Simulation summary

Q: What does r2SCAN and HSE06 give for T′-Sm2CuO4 (I4/mmm)?
A: The εs is 17.
Experiment gives Sm2CuO4 (I4/mmm) a static permittivity of 19.5 (single crystal, in the basal plane, 300 K, infrared reflectance).

Task: estimate the r2SCAN result for Cu2Bi2O2TeSe (P4mm).
Answer: E_f -0.7 eV atom⁻¹

Task: estimate the r2SCAN result for WC-type NbN (remark: without LO-TO splitting).
Answer: highest phonon wavenumber at q = 0 (without LO–TO splitting) 534 cm-1

Q: What does r2SCAN give for NiAs-type MnSe (P63/mmc) (at 300 K)?
A: The wavenumber below which vibrational modes carry 50% of the heat current is 79 cm-1 and the wavenumber below which vibrational modes carry 90% of the heat current is 149 cm-1.

Q: What does r2SCAN + SOC give for BiSbTe3 (P2/m) (remark: The undoped crystal's own electrons and holes change the coefficient by 10 μV/K or more up to 10¹⁹ per cm³ at 300 K, up to 10²⁰ at 600 K and up to 10²⁰ at 900 K, and the second set's often at heavier doping and lower temperature too. Those values hang on the gap, and on giving electrons and holes the same relaxation time. r2SCAN usually makes a gap too narrow. HSE06 gives these bands a gap of 0.12 eV)?
A: The S_undoped(300 K) is 86 uV/K, the S_undoped(600 K) is 45 uV/K and the S_undoped(900 K) is 27 uV/K.

Q: What does r2SCAN give for IrMgBa3O6 (R-3c)?
A: The first moment of the normalized barium partial phonon density of states is 109 cm-1, the first moment of the normalized magnesium partial phonon density of states is 276 cm-1, the first moment of the normalized iridium partial phonon density of states is 184 cm-1 and the first moment of the normalized oxygen partial phonon density of states is 371 cm-1.

Task: estimate the HSE06 + SOC result for electrons in Ag2BeSnSe4 (I-4).
Answer: 900 K Seebeck coefficient when doped to 1e+18 carriers per cubic centimeter -412 uV/K, 900 K Seebeck coefficient when doped to 1e+19 carriers per cubic centimeter -226 uV/K and 900 K Seebeck coefficient when doped to 1e+20 carriers per cubic centimeter -109 uV/K

Task: estimate the r2SCAN result for Cd3Tb (P63/mmc).
Answer: ΔSC (no 4f moments) 0.030 meV, superconducting penetration depth λL (4f moments omitted) 54 nm, superconducting coherence length without 4f magnetic moments 2900 nm, electronic heat capacity coefficient renormalised by electron-phonon coupling 6.3 mJ/(K² mol of formula units), N(EF) for both spins 0.47 per eV per atom and ħω_p 4.3 eV